Crystal  Symmetry  Case  Theory  Remark  Result  lab value
chalcopyrite CuAlS2  I-42d  neutral Cu-on-Al antisite, 32-atom cell  DFT (PBEsol)  -  calculated widest gap in the density of states around E_F 1.660 eV; calculated E_gap (HOMO-LUMO) 0.000 eV  undoped CuAlS2 (chalcopyrite, I-42d): band gap 3.49 eV (direct)
MgCdZn2S4  Amm2  Bi substituting for Mg, 1 in 4  DFT-LDA  -  net spin magnetic moment per cell 0.915 μ_B; maximum atom-resolved spin moment 0.455 μ_B  -
RuCuAl2  P4/mmm  Sn replacing Al (Sn_Al), substituted fraction x = 1/16  DFT (PBEsol)  -  average DOS within approximately ±0.4 eV of the Fermi level 0.302 states/eV per atom  -
α-lithium nitride  -  neutral N vacancy (V_N), periodic cell with 32 atoms  DFT (PBEsol)  -  avg. 1NN radial relaxation around the defect (+ outward, − inward) 0.176 Å; maximum displacement of a host atom from its unrelaxed position 1.050 Å  -
rocksalt rubidium fluoride  -  -  SevenNet-0+D3(BJ) (machine-learned potential)  -  mean atomic volume 22.7 Å³/atom  volume 22.43 Å³/atom (diffraction)
TaNb2C3  I4/mmm  neutral C vacancy (V_C) (next to 5 Nb and 1 Ta), 30-atom host supercell, chemical potentials taken from the elemental phases  PET-OMAD-S (machine-learned potential)  -  formation energy E_f -0.04 eV  -
HfZrTi2Si4  Pm  -  DFT (PBEsol)  -  average DOS within approximately ±0.4 eV of the Fermi level 0.374 states/eV per atom  -
CdZn5S6  P3m1  Cu substituting for Zn (site 3 of 5), 1 in 15  DFT (PBE)  doubtful: the moment doesn't fit the electron count, so bands are partly filled on this k-mesh  net spin magnetic moment per cell 0.748 μ_B; maximum atom-resolved spin moment 0.243 μ_B  -
β-Ti3Au  -  In replacing Au (In_Au), substituted fraction x = 1/8  DFT (r2SCAN)  -  ΔE_sub 0.81 eV  -
Hf2Ta3  C2/m  -  DFT-LDA  -  unit-cell parameter a 13.82 Å; unit cell dimension b 4.624 Å; unit-cell parameter c 2.902 Å; density ρ 16.16 g/cm³; ⟨d_NN⟩ 2.810 Å; β angle of the conventional unit cell 94.14 degrees  -
BaLaAl2Si2  P6/mmm  neutral Al vacancy (V_Al), periodic cell with 36 atoms  DFT (PBEsol)  -  average DOS within approximately ±0.4 eV of the Fermi level 0.624 states/eV per atom  -
ThCo2Sn2(100) surface  P4/nmm  slab thickness = 4.4 Å  DFT (PBEsol)  -  ⟨d_NN⟩ 2.469 Å; film thickness measured between the outermost atomic centers 3.583 Å; minimum nearest-neighbour distance 2.326 Å  -
cubic barium chloride(111) surface  -  slab thickness = 4.3 Å  DFT (PBEsol)  -  calculated energy gap 5.22 eV  -
NaAgCo2O4  C2/m  -  DFT (PBEsol)  -  mean atomic volume 9.8 Å³/atom  -
Al3Ag(111) surface  Pm-3m  slab thickness = 4.7 Å  DFT (PBE)  doubtful  average DOS within approximately ±0.2 eV of the Fermi level 0.680 states/eV per atom  -
ordered HgS0.5Se0.5(10-10) surface  P63mc  slab thickness = 11.3 Å  hybrid DFT (HSE06)  -  calculated energy gap 0.92 eV  -